According to PET-OMat-S (machine-learned potential), TiNbCN (space group P4/mmm, No. 123) (remark: without LO-TO splitting) has a highest zone-center phonon of 611 cm-1.
According to GFN1-xTB (tight binding), SnSi3 (space group Fmm2, No. 42) (+3% [001] uniaxial strain, lateral dimensions fixed) (remark: without LO-TO splitting) has a highest zone-center phonon of 448 cm-1.
At the SevenNet-l3i5 (machine-learned potential) level, Hf3Mo3Sn2 (space group R32, No. 155) (remark: without LO-TO splitting) shows a highest zone-center phonon of 212 cm-1.
According to DFT (PBE), GeSi3 (space group P3m1, No. 156) (uniaxial [0001] strain of -0.8%) (remark: without LO-TO splitting) has a highest zone-center phonon of 483 cm-1. When Si0.75Ge0.25 (diamond-type random alloy, Fd-3m) is measured, the highest zone-centre phonon is 502 cm⁻¹ (film, 300 K, Raman scattering).
According to DFT-LDA, SnSi5 (space group P3m1, No. 156) (remark: without LO-TO splitting) has a highest zone-center phonon of 494 cm-1.
At the DFT (PBEsol) level, TiGe3O8 (space group Immm, No. 71) (keeping the SiGe3O8 lattice) (remark: without LO-TO splitting) shows a highest zone-center phonon of 914 cm-1.
At the DFT (PBEsol) level, CuPt-ordered GaAlAs2 (uniaxial [0001] strain of +3.6%) (remark: without LO-TO splitting) shows a highest zone-center phonon of 347 cm-1.
At the MACE-MPA-0 (machine-learned potential) level, BaSnZr2O6 (space group Amm2, No. 38) (remark: without LO-TO splitting) shows a highest zone-center phonon of 693 cm-1.
At the DFT (PBEsol) level, 15R-SiC (space group R3m) (+2.4% biaxial strain in the (0001) plane) (remark: without LO-TO splitting) shows a highest zone-center phonon of 899 cm-1. In experiments on unstrained SiC (15R, R3m), the highest zone-centre phonon is 965 cm⁻¹ (Raman).
At the rev-vdW-DF2 level, 1T-SnSe2 (space group P-3m1) (-3% biaxial strain in the (0001) plane) (remark: without LO-TO splitting) shows a highest zone-center phonon of 244 cm-1.
At the rVV10 level, GeSb2S4 (space group R3m, No. 160) (at p = 6 GPa) (remark: without LO-TO splitting) shows a highest zone-center phonon of 305 cm-1.
According to GFN1-xTB (tight binding), fluorite-type CoSi2 (space group Fm-3m) (-0.5% biaxial strain in the (111) plane) (remark: without LO-TO splitting) has a highest zone-center phonon of 341 cm-1.
At the DFT (PBE) level, YLuAl2O6 (space group I-42m, No. 121) (remark: without LO-TO splitting) shows a highest zone-center phonon of 780 cm-1.
According to PET-OMat-S (machine-learned potential), TaNbC2 (space group P-6m2, No. 187) ((0001) in-plane biaxial strain of +0.8%) (remark: without LO-TO splitting) has a highest zone-center phonon of 655 cm-1.
At the DFT-LDA level, TiW (space group Cmmm, No. 65) (uniaxial [001] strain of +3.6%) (remark: without LO-TO splitting) shows a highest zone-center phonon of 236 cm-1.
According to PET-OMAD-S (machine-learned potential), ZnAl2 (space group P-3m1, No. 164) (-3% equibiaxial strain in (0001), other strain components zero) (remark: without LO-TO splitting) has a highest zone-center phonon of 304 cm-1.
According to PET-OMat-S (machine-learned potential), Ti2TaNi2Al11 (space group P4mm) (remark: without LO-TO splitting) has a highest zone-center phonon of 363 cm-1.
At the PET-MAD-S 1.6 (machine-learned potential) level, RuPt (space group R-3m, No. 166) ((0001) in-plane biaxial strain of +1%) (remark: without LO-TO splitting) shows a highest zone-center phonon of 223 cm-1.
At the MACE-MPA-0 (machine-learned potential) level, In4Te2SeS (space group Pm, No. 6) (remark: without LO-TO splitting) shows a highest zone-center phonon of 266 cm-1.
According to DFT (PBE), a two-dimensional crystal of Pt3Te2 (remark: without LO-TO splitting) has a highest zone-center phonon of 195 cm-1.
At the MACE-MPA-0 (machine-learned potential) level, Ba2HfPbO6 (space group P4/mmm, No. 123) (remark: without LO-TO splitting) shows a highest zone-center phonon of 645 cm-1.
According to MACE-MPA-0 (machine-learned potential), PdTe2 (space group P-3m1) (at 3 GPa) (remark: without LO-TO splitting) has a highest zone-center phonon of 162 cm-1.
According to PET-OMAD-S (machine-learned potential), NbTi3Ge4 (space group Pmmm) (remark: without LO-TO splitting) has a highest zone-center phonon of 320 cm-1.
According to DFT (PBE), InGaPAs (space group P3m1, No. 156) (remark: without LO-TO splitting) has a highest zone-center phonon of 329 cm-1.
According to GFN1-xTB (tight binding), W2S3Se (space group Pmm2, No. 25) (+2% [001] uniaxial strain, lateral dimensions fixed) (remark: without LO-TO splitting) has a highest zone-center phonon of 437 cm-1.
According to PET-OMat-S (machine-learned potential), YSc3InN5 (space group R3m) (remark: without LO-TO splitting) has a highest zone-center phonon of 610 cm-1.
At the MACE-MPA-0 (machine-learned potential) level, Pb2LaNbO6 (space group C2/m, No. 12) (remark: without LO-TO splitting) shows a highest zone-center phonon of 696 cm-1.
According to MACE-MPA-0 (machine-learned potential), Hf2Ta3WC6 (space group Cm) (remark: without LO-TO splitting) has a highest zone-center phonon of 732 cm-1.
At the PET-OMAD-S (machine-learned potential) level, CdHgSSe (space group R3m, No. 160) (uniaxial [0001] strain of +0.8%) (remark: without LO-TO splitting) shows a highest zone-center phonon of 254 cm-1.
At the WC level, LiAlS2 (space group P3m1, No. 156) ((0001) in-plane biaxial strain of +1.5%) (remark: without LO-TO splitting) shows a highest zone-center phonon of 555 cm-1.
At the WC level, FePt (space group Pm-3m, No. 221) (remark: not the ground state; without LO-TO splitting) shows a highest zone-center phonon of 167 cm-1.
At the DFT (PBEsol) level, a two-dimensional crystal of CrS2 (remark: without LO-TO splitting) shows a highest zone-center phonon of 518 cm-1.